DFT results

formula & symmetry & case & experiment & theory & result \\
\hline
rubidium fluoride & - & (001) film, about 11 Å thick & - & LDA & lattice constant a 3.866 Å; mean distance to the nearest neighbour 2.697 Å; height between the outermost atoms 8.210 Å \\
Ta2O5 & Cmmm & Nb substituting for Ta, 1 in 8 & - & PBEsol & lattice constant a 3.844 Å; lattice constant b 13.02 Å; lattice constant c 3.864 Å; mean distance from the doped site to its 6 nearest neighbours 1.994 Å; change in volume per atom -0.081 % \\
monoclinic NiTi & - & - & a = 2.904, b = 4.121, c = 4.649 Å (powder, X-ray diffraction, on the paper's own axes), density 6.45 g/cm³ (low-temperature phase, Nitinol, near-equiatomic) & PBEsol & lattice constant a 2.876 Å; lattice constant b 3.981 Å; lattice constant c 4.752 Å; density 6.683 g/cm³; mean distance to the nearest neighbour 2.497 Å; β of the conventional cell 103.3 ° \\
W2C & P-31m & B substituting for C (site 2 of 2), 1 in 9 & - & PBE & lattice constant a 5.260 Å; lattice constant c 4.776 Å; mean distance from the doped site to its 6 nearest neighbours 2.155 Å; change in volume per atom 0.419 % \\
ordered Hf0.25Zr0.5Ti0.25N & Pmm2 & - & - & r²SCAN & lattice constant a 3.175 Å; lattice constant b 4.502 Å; lattice constant c 6.358 Å \\
ordered AlP0.5As0.5 & R3m & Ge_As defect, 1 in 7 & - & PBEsol & lattice constant a 3.929 Å; lattice constant c 19.49 Å; mean distance from the doped site to its 4 nearest neighbours 2.436 Å; change in volume per atom 0.280 % \\
V2NbC3 & P-3m1 & W substituting for V, 12.5% W & - & PBE & lattice constant a 3.047 Å; lattice constant c 7.399 Å; mean distance from the doped site to its 6 nearest neighbours 2.145 Å; change in volume per atom 1.477 % \\
Cu2GaBi & P-6m2 & Ge substituting for Bi, 1 in 8 & - & PBEsol & lattice constant a 4.023 Å; lattice constant c 5.028 Å; mean distance from the doped site to its 6 nearest neighbours 2.480 Å; change in volume per atom -2.203 % \\